{"formula": "V5Pb", "sg": "Cmmm", "xc": "DFT-r2SCAN", "electronic DOS in a window of about ±0.2 eV centered on the Fermi energy [states/eV per atom]": 0.857}
{"formula": "Sn3BiSbSe6", "sg": "P312", "xc": "DFT-r2SCAN", "enthalpy of formation [eV per atom]": -0.31}
{"formula": "MoPt2-type VNi2", "case": "biaxially strained by +1.6% in the (010) plane", "xc": "MEAM (force field)", "remark": "doubtful: it relaxed to a cell whose proportions differ from the given one's by over 8%", "V/N [Å³/atom]": 12.5, "measured": "unstrained VNi2 (Immm): volume = 11.57 Å³/atom (diffraction)"}
{"formula": "BaB2PbO6", "sg": "R-3", "xc": "MACE-MPA-0 (machine-learned potential)", "lowest q = 0 optical phonon frequency ν_opt (minus sign if imaginary) [1/cm]": 67.48}
{"formula": "Hf3Nb3Pd2", "sg": "Immm", "xc": "SCAN+rVV10", "electronic DOS in a window of about ±0.4 eV centered on the Fermi energy [states/eV per atom]": 0.836}
{"formula": "TaNbB4", "sg": "Pmmm", "case": "superlattice period 1 + 1", "xc": "DFT-r2SCAN", "V/N [Å³/atom]": 9.2}
{"formula": "SrCaGe2TeS3", "sg": "Pm", "xc": "DFT-HSE06", "calculated band gap Eg [eV]": 1.55}
{"formula": "TiMoCu", "sg": "P4/nmm", "case": "biaxially strained by -0.75% in the (100) plane", "xc": "PET-MAD-S 1.6 (machine-learned potential)", "strain energy [meV atom⁻¹]": 1.188, "average in-plane stress (tensile positive) [GPa]": -1.740}
{"formula": "ZnSb2Se", "sg": "R3m", "xc": "rVV10", "enthalpy of formation [eV per atom]": -0.23}
{"formula": "NiGa2Se4", "sg": "I-4", "xc": "PBEsol+SOC", "calculated band gap Eg [eV]": 0.00}
{"formula": "InGaAl2P4", "sg": "Amm2", "xc": "DD-RSH-CAM", "calculated minimum direct band gap [eV]": 2.208}
{"formula": "IrRh2Pt", "sg": "I-4m2", "xc": "DFT-PBEsol", "electronic DOS in a window of about ±0.2 eV centered on the Fermi energy [states/eV per atom]": 1.281, "mean Fermi velocity ⟨vF⟩ [10⁵ m/s]": 4.245, "isotropic shear modulus μ (Hill approximation) [GPa]": 170.8, "Hill-averaged Young's modulus [GPa]": 434.5, "second-order elastic constant C11 [GPa]": 495.9, "second-order elastic constant C12 [GPa]": 225.1}
{"formula": "Ba3LaC4", "sg": "I4/mmm", "xc": "MACE-MPA-0 (machine-learned potential)", "remark": "doubtful: it relaxed to a cell whose proportions differ from the given one's by over 8%", "enthalpy of formation [eV per atom]": 1.04}
{"formula": "Rb2PtP2", "sg": "Cmcm", "xc": "DFT-r2SCAN", "density [g/cm3]": 4.889, "mean distance to the closest neighbouring atom [angstrom]": 2.717, "lattice constant a [angstrom]": 6.557, "b [angstrom]": 14.34, "unit cell dimension c [angstrom]": 6.182, "average distance from the Rb site to its first coordination shell [angstrom]": 3.676}
{"formula": "Cs2LiAg3Cl4I2", "sg": "P1", "xc": "DFT-PBEsol", "average electron effective mass [m_0]": 0.42}
{"formula": "Li2TlPO4", "sg": "I-42m", "xc": "DFT-PBEsol", "static εr": 13.2}
{"formula": "MoSi2-type TaNi2", "xc": "DFT-PBEsol", "electronic DOS in a window of about ±0.4 eV centered on the Fermi energy [states/eV per atom]": 0.483, "highest Γ-point phonon frequency of the simulation cell [1/cm]": 256.9}
{"formula": "SrCaCdAsP", "sg": "Cmc21", "xc": "DFT-PBEsol", "isotropic aggregate VS [km s⁻¹]": 2.689, "elastic Debye temperature θD [K]": 303.7}
{"formula": "Ba2Li2CoO2Se2", "sg": "I4/mmm", "xc": "DFT-PBEsol", "density [g/cm3]": 5.473, "mean distance to the closest neighbouring atom [angstrom]": 2.386, "lattice constant a [angstrom]": 3.960, "unit cell dimension c [angstrom]": 20.79, "average distance from the Li site to its 8 nearest neighbors [angstrom]": 2.659}
{"formula": "Mg2CdHg4S7", "sg": "R3m", "case": "biaxially strained by +1.5% in the (0001) plane", "xc": "r²SCAN+D4+SOC", "V/N [Å³/atom]": 24.9}
{"formula": "BaFe2Si2N", "sg": "I4/mmm", "xc": "DFT-HSE06", "magnetic moment [μB/atom]": 0.85}
{"formula": "NaLiCo2O4", "sg": "R-3m", "case": "2 + 2 superlattice", "xc": "PET-MAD-S 1.6+D3(BJ) (machine-learned potential)", "V/N [Å³/atom]": 8.5}
{"formula": "CaMg2CdO4", "sg": "Cmmm", "case": "biaxially strained by +1.5% in the (001) plane", "xc": "DFT-PBEsol", "static εr": 69.7}
{"formula": "Be2CuGaSe4", "sg": "I-42m", "xc": "M06-2X", "calculated minimum direct band gap [eV]": 5.525}